- orthorhombic Ca2SrTe3 [Immm, orthorhombic]: PBEsol volume 32.8 Å³/atom
- tetragonal AlGaSe4Sr [P4/nbm, tetragonal], (100) surface, d_slab = 15.3 Å: HISS electron affinity 3.65 eV
- La2AsSe [I41/amd], neutral La vacancy, 32-atom cell, from the pure elements: r²SCAN defect formation energy 3.44 eV
- tetragonal Co5NiSe8 [I-4m2, tetragonal], neutral O_i, vs. pure elements, 28 atoms/cell: PBEsol defect formation energy 0.16 eV
- tetragonal Co12MoNb2Ta [I4mm, tetragonal], neutral v_Co (site 2 of 4), vs. pure elements, 32 atoms/cell: PBEsol defect formation energy 2.12 eV
- rhombohedral ordered MgSe0.5Te0.5 [R-3m, rhombohedral], (11-20) surface, d_slab = 12.1 Å: r²SCAN electron affinity 3.62 eV
- cubic PdV2 [Fd-3m, cubic], neutral N_i, Pd-rich limit, 24-atom supercell: r²SCAN defect formation energy 0.11 eV
- tetragonal Au3Ni [P4/mmm, tetragonal], neutral C_i, 32-atom simulation cell: mBEEF (remark: doubtful: the average over energy may be far from the value at the Fermi level itself, and can even change the other way) density of states within about 0.4 eV of the Fermi level 0.556 states/eV per atom
- PdRh4, (001)-oriented film, parent-cubic {110} orientation, thickness of about 14 Å, with replacement of the outermost rhodium by platinum: HISS density of states within about 0.2 eV of the Fermi level 0.865 states/eV per atom
- tetragonal O4Sn2Ti [P42/mbc, tetragonal]: HSE06 calculated widest gap near the Fermi level 1.933 eV, calculated gap between filled and empty levels 1.933 eV; vs expt.: band gap 1.5 eV (powder, surface photovoltage spectroscopy)
- orthorhombic ReS8VW2 [Imm2, orthorhombic], neutral H_i, vs. pure elements, 24 atoms/cell: PET-OMat-S (machine-learned potential) (remark: doubtful: it includes the strain energy of another functional's geometry) defect formation energy 0.88 eV
- trigonal CdMgO6Zn4 [P3, trigonal], neutral Mg_Zn (site 1 of 2), vs. pure elements, 36 atoms/cell: PBEsol defect formation energy -2.40 eV